copper, film, in (110) orientation,, about 9 Å thick, with Au for the outermost Cu; PBEsol; average distance from each atom to its closest neighbor: 2.509 Å; thickness between the outermost atoms: 7.970 Å; distance from a substituent to the closest unsubstituted atom of the slab: 2.633 Å
TaSiC2 (P3m1, no. 156), Bi-for-Si substitution (site 3 of 3), 1 in 9; PBE; a-axis length: 3.254 Å; length of lattice vector c: 16.74 Å; ⟨d⟩ from the doped site to its 4 NNs: 2.300 Å; ΔV_atom/V_atom: 3.158 %
FeRu (P4/mmm); PBE; elastic Debye temperature θ_D: 569.9 K
AlGa5Se6, neutral Ga vacancy (site 3 of 3) in a sheet, 36-atom cell; PBE; thickness between the outermost atoms: 5.124 Å; average nearest-neighbor outward relaxation at the defect site: -0.677 Å; greatest distance moved by any host atom: 2.261 Å
hexagonal Li3P (P63/mmc), As substituting for P, under +2% of biaxial strain in the (0001) plane, 1 in 18; PBEsol; computed maximum bandgap in the neighbourhood of the Fermi energy: 0.716 eV; computed HOMO-LUMO gap: 0.716 eV
TaNbAsP (Imm2, no. 44), neutral P-site vacancy, 36-atom cell; rev-vdW-DF2; N(E) within ~0.4 eV of E_F: 0.336 states/eV per atom
Hg5SSe2Te2 (11-20) surface (R3m, no. 160), 6.6 Å film; PBEsol; computed E_g: 0.72 eV
AlGa2N3 (P3m1); PET-OMat-S (machine-learned potential); volume: 11.4 Å³ per atom
NbN, (10-10) film, about 10 Å thick, with Ta for the outermost Nb; RPBE; N(E) within ~0.2 eV of E_F: 0.451 states/eV per atom
Si6C3SnGe2 (Cm), (010) surface, 5.4 Å film; r²SCAN+SOC; N(E) within ~0.2 eV of E_F: 0.398 states/eV per atom
InGaS3 (C2/m); HSE06@PBE; computed minimum direct energy gap: 1.798 eV [experimental value: InGaS3 (P61): band gap = 2.73 eV (imaging spectroscopic ellipsometry)]
Li8P2BrCl (P2/m, no. 10), neutral P-site vacancy (site 2 of 2), 24-atom cell; LDA (remark: doubtful: the moment doesn't fit the electron count, so bands are partly filled on this k-mesh); total spin moment per cell: 0.713 Bohr magnetons; largest local spin magnetic moment μ_spin: 0.024 Bohr magnetons
NbSnS4 (P2/m, no. 10); SCAN; N(E) within ~0.2 eV of E_F: 0.426 states/eV per atom
LiAg3 (Pm-3m, no. 221); PET-MAD-S 1.6 (machine-learned potential) (remark: doubtful: the cell and its end members may not have kept one structure); ΔE_mix vs. Fm-3m Li and Fm-3m Ag: -110.1 meV per atom
In3GaScAlN6 (Cm, no. 8); PBEsol; density: 5.768 g/cc; average distance from each atom to its closest neighbor: 2.001 Å; a-axis length: 17.76 Å; lattice parameter b: 3.385 Å; length of lattice vector c: 5.461 Å; β angle of the conventional unit cell: 90.21 degrees
Tl3VSe2S2 (Fmm2, no. 42); TPSS (remark: doubtful: it includes the strain energy of another functional's geometry); formation energy per atom: -0.56 eV/atom
CuPt-ordered InP0.5As0.5; PBE; computed HOMO-LUMO gap: 0.000 eV
α-cristobalite-like carbon dioxide (100) surface (P41212, no. 92), 4.0 Å film; PBEsol; electron affinity χ: 3.38 eV
HfSnSe4 (P2/m, no. 10), ultrathin sheet, 2 layers; LDA; N(E) within ~0.2 eV of E_F: 0.233 states/eV per atom
FePt2Ni (P4/mmm, no. 123); PBE; a-axis length: 3.865 Å; length of lattice vector c: 3.683 Å [experimental value: a = 3.871, c = 3.635 Å (ferronickelplatinum)]
Ga2AlAs3 (100) surface (Imm2, no. 44), 4.0 Å film; PET-OMAD-S (machine-learned potential); surface energy σ: 0.60 J m-2
MnAl2O4 spinel (Fd-3m), neutral O vacancy, 56-atom cell; r²SCAN; total spin moment per cell: 0.000 Bohr magnetons; largest local spin magnetic moment μ_spin: 4.004 Bohr magnetons
Na2TaNbO6 (P4mm); PBE; volume: 12.7 Å³ per atom
α-cristobalite silicon dioxide (001) surface (P41212, no. 92), 8.9 Å film; SevenNet-l3i5+D3(BJ) (machine-learned potential); surface energy σ: 2.11 J m-2 [experimental value: SiO2 (amorphous): mean surface energy = 0.26 J/m² (296 K, total surface energy (enthalpy), heat of solution)]